(010)-oriented ordered Hf<sub>0.5</sub>Ti<sub>0.5</sub>Si surface (No. 11), 5.5-Å-thick slab by DFT (LDA) => average nearest-neighbor distance 2.462 Å, z<sub>max</sub> − z<sub>min</sub> of the slab's atomic positions 3.895 Å, shortest nearest-neighbor distance 2.362 Å
bismuth selenide (Bi<sub>2</sub>Se<sub>3</sub>) (No. 62) by DFT-PBEsol => average volume per atom 27.4 Å3/atom; vs observed: volume = 28.11 Å³/atom (diffraction)